Computed values

We ran DFT (PBE) on rhombohedral Fe₂MnGe [R-3m, No. 166] (+3% biaxial strain in the (0001) plane) (remark: doubtful) and found that its net magnetic moment μ is 0.00 μB per atom. Experimentally, unstrained Fe2MnGe (hexagonal DO19, P63/mmc) has a saturation moment per atom of 1.212 μB (5 K, vibrating sample magnetometry).
We ran HSE06@PBE on monoclinic SiGe [Pm, No. 6] (+2% biaxial strain in the (001) plane, other dimensions held) and found that its calculated bandgap is 0.68 eV. In experiments on Si0.5Ge0.5 (alloy, amorphous), the optical gap is 1.43 eV (film, hydrogenated a-Si,Ge:H, about 50 at.% Ge, magnetron sputtered, Tauc plot).
We ran SCAN on orthorhombic SnIn₃Cu₂ [Amm2, No. 38] (remark: doubtful: it includes the strain energy of another functional's geometry) and found that its heat of formation is 0.07 eV per atom.
When tetragonal PdPt₂Ti [P4mm, No. 99] is calculated with EAM (force field), the arithmetic mean of the Voigt and Reuss shear moduli is 44.55 GPa, the VRH Young's modulus is 123.9 GPa, the elastic modulus C11 is 275.1 GPa, the elastic modulus C12 is 137.1 GPa, the elastic modulus C13 is 167.5 GPa and the elastic modulus C33 is 208.0 GPa.
When orthorhombic TiZrBa₂O₆ [Pmm2, No. 25] (+0.8% uniaxial strain along [100]) is calculated with rigid-ion Morse (force field) (remark: doubtful), the V/N is 13.9 Å³ per atom.
When matlockite-type BaFCl [P4/nmm, No. 129] (on the lattice of BaFBr) is calculated with DFT (PBEsol) (remark: without LO-TO splitting), the highest Γ-point phonon frequency is 259 1/cm.
When defect chalcopyrite zinc gallium telluride is calculated with GLLB-SC, the calculated bandgap is 1.60 eV. In the lab, it shows a band gap of 1.35 eV (defect chalcopyrite, 298 K).
When rhombohedral SnMn₂NiO₆ [R3, No. 146] (+3% biaxial strain in the (0001) plane) is calculated with DFT (PBE), the ε_zz (z normal to the (0001) plane) is -2.981 %.
When tetragonal Ga₂PAs [P-4m2, No. 115] is calculated with DFT (PBE), the frequency of the lowest Γ-point optical mode (negative values denote imaginary frequencies) is 69.09 1/cm.
We ran MACE-MPA-0+D3(BJ) (machine-learned potential) on WMoSe4 [Pmmn] (-0.5% uniaxial strain along [010]) (remark: without LO-TO splitting) and found that its highest Γ-point phonon frequency is 321 1/cm.
We ran DFT (PBE) on tetragonal Al₂TiCo [P4/mmm, No. 123] and found that its DOS near E_F (about ±0.2 eV) is 0.782 states/eV per atom, its Fermi velocity averaged over the Fermi surface is 3.156 10⁵ m/s and its largest local spin magnetic moment μ_spin is 0.084 Bohr magnetons.
We ran DFT (PBEsol) on rhombohedral Be₂KBO₃F₂ [R32, No. 155] and found that its calculated direct band gap is 6.175 eV. As measured, it has an optical gap of 8.45 eV (UV absorption edge).